Calculations on a neutral Co vacancy (site 1 of 2) in Co3NiSi8 in Cmmm (24-atom cell) with DFT (PBE) yield a D(E) averaged from about 0.4 eV below to about 0.4 eV above E_F of 0.288 states/eV per atom.
Calculations on the (010) surface of GaAlS3 in C2/m (7.2 Å film) with PW91 yield an ionisation energy of 5.21 eV.
Calculations on MoTaN in P4/nmm with DFT (PBEsol) yield a D(E) averaged from about 0.2 eV below to about 0.2 eV above E_F of 0.253 states/eV per atom.
Measurements on Sb2SeTe2 (R-3m) find a bulk modulus of 44 GPa (powder, high-pressure X-ray diffraction). With PET-MAD-S 1.6+D3(BJ) (machine-learned potential), we obtain for Sb2SeTe2 in Cm a K_0 of 29 GPa.
With rSCAN, we obtain for a 2D sheet of Sc3Sb2AsSe3Te6 (remark: doubtful) an ionisation energy of 6.17 eV.
With WC, we obtain for Pt3Fe3SbAs2 in P-62m a net magnetic moment μ of 0.90 μB per atom.
With MACE-MPA-0 (machine-learned potential), we obtain for ThAgPO in P4/nmm a formation energy from the elements of -1.95 eV/atom.
With PET-OMat-S (machine-learned potential), we obtain for a GaTiSb(100) slab in Fdd2 (6.6-Å-thick slab) a specific surface energy of 1.09 J m⁻².
With DFT (PBEsol), we obtain for TaW3C4 in Pm-3m a formation energy from the elements of -0.03 eV/atom.
With DFT (PBE), we obtain for a neutral magnesium monovacancy (V_Mg) in ordered Mg0.25Zn0.75O in Pm (32-atom host supercell) an average outward displacement of the defect's nearest neighbors of 0.243 Å and a largest displacement of a host atom of 0.384 Å.
With DFT (LDA), we obtain for a 2D sheet of In6Te5S (remark: doubtful) an ionisation energy of 5.77 eV.
Calculations on a neutral gallium monovacancy (V_Ga) (site 2 of 3) in ordered Ga0.5Al0.5N in Cm (relative to the pure elements, supercell of 36 atoms) with MACE-MPA-0 (machine-learned potential) yield a defect formation enthalpy ΔH_f of 6.52 eV.
Calculations on ordered Si0.5Ge0.1Sn0.4 in R3m with GFN1-xTB (tight binding) yield an elastic constant C44 of 21.07 GPa, an isotropic Poisson ratio (VRH) of 0.343 and a Vickers hardness H_V from an empirical formula of 3.545 GPa.
With HSE06@PBE, we obtain for Sn2Zn2CdMgO8 in C2/m a computed bandgap of 2.14 eV.
With DFT (PBEsol), we obtain for an IrZr2(101) slab in I4/mcm (4.3-Å-thick slab) an average nearest-neighbor distance of 2.572 Å, a vertical distance between the film's topmost and bottommost nuclei of 2.641 Å and a shortest interatomic distance of 2.512 Å.
With DFT (r2SCAN), we obtain for neutral interstitial hydrogen (H_i) in AlGaSc2O6 in Cm (30-atom host supercell) a computed largest E_g near the Fermi energy of 3.634 eV and a computed gap between the highest occupied and lowest unoccupied levels of 0.000 eV.